We ran PET-OMat-S (machine-learned potential) on TaMoO4 (I41md) (remark: doubtful: it relaxed to a cell whose proportions differ from the given one's by over 8%) and found that its V/N is 12.4 Å³/atom.
We ran MACE-MPA-0 (machine-learned potential) on NiRu7Si12 (C222) and found that its V/N is 13.7 Å³/atom.
We ran PBEsol on LaY3Lu4O12 (Pm) and found that its V/N is 13.6 Å³/atom.
When Hf5Te4Se4 (C2/m) is calculated with MACE-MPA-0 (machine-learned potential), the V/N is 26.2 Å³/atom.
When Ga5NP4 (Imm2) is calculated with PET-MAD-S 1.6 (machine-learned potential), the V/N is 18.2 Å³/atom.
When Na2US3 (C2/m) is calculated with MACE-MPA-0 (machine-learned potential), the V/N is 23.3 Å³/atom.
We ran HSE06 on Cs2TiF6 (Fm-3m) and found that its V/N is 21.6 Å³/atom. In the lab, Cs2TiF6 (P-3m1) shows a volume of 18.59 Å³/atom (295 K, diffraction).
We ran PET-OMat-S+D3(BJ) (machine-learned potential) on BaCdTiSe4 (P21/m) and found that its V/N is 27.6 Å³/atom.
When MgPt2Zn2Ga2 (R-3m) is calculated with r2SCAN, the V/N is 15.9 Å³/atom.
When Ba2Sc2Au2Te5Se (Pm) is calculated with PBEsol, the V/N is 28.9 Å³/atom.
We ran HSE06 on Cs2Na2Tl2BiSb (Pm) and found that its V/N is 41.2 Å³/atom.
When MgCdHf2Bi2 (Cmcm) is calculated with r2SCAN, the V/N is 24.5 Å³/atom.
When Zr2SeS (Imma) is calculated with SOGGA, the V/N is 18.3 Å³/atom.
We ran PBEsol on La5GaSe4 (I4/m) and found that its V/N is 27.8 Å³/atom.
We ran vdW-DF2 on InGaTeS (Pm) and found that its V/N is 33.4 Å³/atom.
We ran PET-OMat-S (machine-learned potential) on Ba4SnPbBi5 (Pm) and found that its V/N is 39.6 Å³/atom.
We ran r2SCAN on Rb2CuVS4 (Fddd) and found that its V/N is 26.9 Å³/atom. As measured, it has a volume of 26.55 Å³/atom (293 K, diffraction).
When CoNi2Cu2 (I4mm) is calculated with MACE-MPA-0 (machine-learned potential), the V/N is 11.3 Å³/atom.
We ran SevenNet-l3i5 (machine-learned potential) on Li3Al2GaS6 (Cm) and found that its V/N is 17.9 Å³/atom.
We ran WC on HfZr3Se4H8 (R3m) and found that its V/N is 12.0 Å³/atom.
When Ba5P3 (P63/mcm) is calculated with PET-MAD-S 1.6 (machine-learned potential), the V/N is 35.2 Å³/atom.
When LaH2I (P-3m1) is calculated with rVV10, the V/N is 21.1 Å³/atom.
We ran r²SCAN+SOC on Pt5Sn (Cmmm) and found that its V/N is 15.9 Å³/atom.
When CaRhSn2 (Cmcm) is calculated with PBEsol, the V/N is 21.7 Å³/atom.